PBEsol gives Ru5Ir (space group R32) (-3% uniaxial strain along [11-20]) a D(E) averaged from about 0.2 eV below to about 0.2 eV above EF of 0.807 states/eV per atom, a strain energy of 21.61 meV atom⁻¹ and a uniaxial tensile stress (negative in compression) of -17.64 GPa.
SevenNet-l3i5 (machine-learned potential) predicts that ordered InP0.5Sb0.5 (space group R3m, No. 160) (+2.4% uniaxial strain along [1-100]) has a mean atomic volume of 32 Å³/atom.
BLYP predicts that Sc2InGaO6 (space group P-6m2) has a hole eff. mass (directional harmonic avg.) of 1.240 mₑ.
r2SCAN gives LaVTaO6 (space group P312, No. 149) a calculated VBM–CBM gap of 0.0 eV.
rigid-ion Morse (force field) gives SnSiO4 (space group F-43m) (at 5 GPa) (remark: without LO-TO splitting) a highest phonon wavenumber at q = 0 (without LO–TO splitting) of 1107 1/cm.
MACE-MPA-0 (machine-learned potential) gives PtPdSi (space group P3m1) an enthalpy of formation of -0.6 eV per atom.
PBE predicts that MgAgAs-type TiPtGe (+1.6% biaxial strain in the (001) plane) has a calculated smallest valence-to-conduction band gap at the same k-point of 1.635 eV.
LAK predicts that SrSc2TiO6 (space group R32) has a me* of 1.18 mₑ.
LDA gives PdCu2O4 (space group I4_1/a, No. 88) an enthalpy of formation of -0.8 eV per atom.
MACE-MPA-0 (machine-learned potential) predicts that magnesium metastannate (MgSnO3) (space group R-3, No. 148) (on the lattice of MgTiO3) (remark: without LO-TO splitting) has a highest phonon wavenumber at q = 0 (without LO–TO splitting) of 693 1/cm.
SevenNet-l3i5 (machine-learned potential) gives ordered Hf0.75Ti0.25B (space group Cmmm, No. 65) (at 6 GPa) a mean atomic volume of 13 Å³/atom.
PBE gives ordered Sc0.75Al0.25N (space group Pm, No. 6) a me* of 0.61 mₑ.
SCAN gives ordered Nb0.5Ta0.5 (space group P4/mmm, No. 123) a D(E) averaged from about 0.2 eV below to about 0.2 eV above EF of 1.108 states/eV per atom.
r2SCAN predicts that Ga3Al3As2Sb4 (space group Cm) (-1.6% biaxial strain in the (100) plane) has a unit-cell parameter a of 22.13 angstrom, a b of 4.160 angstrom, a unit-cell parameter c of 6.856 angstrom, a density of 4.877 g/cc, a mean NN distance of 2.513 angstrom and a shortest Sb–neighbor distance in the first coordination shell of 2.611 angstrom.
WC gives MnFePd3Ni3 (space group Pmmm, No. 47) a magnetic moment of 1.2 μB/atom.
PBEsol predicts that ordered Si0.5Sn0.25Ge0.25 (space group P31m, No. 157) (-3% biaxial strain in the (0001) plane, other dimensions held) has a mean NN distance of 2.386 angstrom, a shortest Ge–neighbor distance in the first coordination shell of 2.327 angstrom and a longest center-to-vertex distance in the Ge coordination polyhedron of 2.611 angstrom.
LDA predicts that Pb4SnSeTe4 (space group P4mm, No. 99) (remark: doubtful) has a D(E) averaged from about 0.2 eV below to about 0.2 eV above EF of 0.480 states/eV per atom.
GFN1-xTB (tight binding) predicts that ordered Si2.5Ge0.5N4 (space group Cc, No. 9) (+2% biaxial strain in the (001) plane, other dimensions held) has a me* of 1.05 mₑ.
PBE+D3(BJ) predicts that MoReS2Se2 (space group P-6m2) (+2.4% biaxial strain in the (0001) plane) has a unit-cell parameter a of 3.226 angstrom, a unit-cell parameter c of 12.27 angstrom, a density of 7.573 g/cc, a mean NN distance of 2.474 angstrom, a shortest Se–neighbor distance in the first coordination shell of 2.528 angstrom and a longest center-to-vertex distance in the Se coordination polyhedron of 2.528 angstrom.
PBEsol predicts that zirconium silicon sulfide (ZrSiS) (space group P4/nmm, No. 129) (-0.8% biaxial strain in the (110) plane) (remark: without LO-TO splitting) has a highest phonon wavenumber at q = 0 (without LO–TO splitting) of 388 1/cm. Experiment gives unstrained ZrSiS (tetragonal PbFCl-type, P4/nmm) a highest zone-centre phonon of 347 cm⁻¹ (single crystal, 300 K, Raman spectroscopy).
r2SCAN predicts that BaPd5 (space group P6/mmm) has a density of 9.564 g/cc, a mean NN distance of 2.789 angstrom, a unit-cell parameter a of 5.543 angstrom, a unit-cell parameter c of 4.367 angstrom and an avg. 1NN shell distance (Pd site) of 2.729 angstrom. As measured, BaPd5 (P6/mmm) has a density of 9.66 g/cm³ (CaCu5 type, X-ray density, X-ray powder diffraction) and a = 5.503, c = 4.351 Å (powder X-ray diffraction).
vdW-DF-cx predicts that Na2V3S6Te (space group P-62m) (remark: doubtful: the average over energy may be far from the value at the Fermi level itself, and can even change the other way) has a D(E) averaged from about 0.4 eV below to about 0.4 eV above EF of 0.422 states/eV per atom.
rSCAN predicts that KFeF3 (space group P4/mmm) (at 1.5 GPa) has a magnetic moment of 0.0 μB/atom.
PBE gives PbCdSe2 (space group R-3m) a mean atomic volume of 27 Å³/atom.
SevenNet-l3i5 (machine-learned potential) predicts that Hf3CrN4 (space group Pm-3m, No. 221) has a polycrystalline shear modulus in the Voigt-Reuss-Hill approximation of 94.73 GPa, a VRH Young's modulus of 251.0 GPa, an elastic stiffness coefficient c11 of 434.6 GPa, an elastic stiffness coefficient c12 of 140.5 GPa, an elastic stiffness coefficient c44 of 70.05 GPa and a Poisson's ratio (Hill) of 0.325.
GW (G0W0@PBE) gives wurtzite MgO (space group P63mc) a calculated VBM–CBM gap of 5.7 eV. Measurements on MgO (Fm-3m) find a band gap of 7.8 eV (direct).
LDA predicts that ordered Mg0.5Hg0.5Se (space group Pm, No. 6) (+1% biaxial strain in the (001) plane) has a hole eff. mass (directional harmonic avg.) of 0.461 mₑ.
PBEsol gives zinc-blende GaP (space group F-43m) an enthalpy of formation of -0.4 eV per atom. Experimentally, GaP (F-43m) has a formation enthalpy of -102.5 kJ/mol (cubic, 298 K).
HSE06 gives Sr2TiRuO6 (space group P4/mmm, No. 123) (at 4 GPa) a calculated VBM–CBM gap of 0.0 eV.
PBEsol gives TiNbO4 (space group I-4m2, No. 119) (+2.25% shear strain between [100] and [001]) a magnetic moment of 0.1 μB/atom.
PBE gives PbBi2RuO6 (space group R32, No. 155) (at 6 GPa) a mean atomic volume of 16 Å³/atom.
PBEsol gives CrHf4NbN6 (space group P-3m1, No. 164) (-1.2% uniaxial strain along [0001]) a mean transverse strain ε_trans of 0.356 %.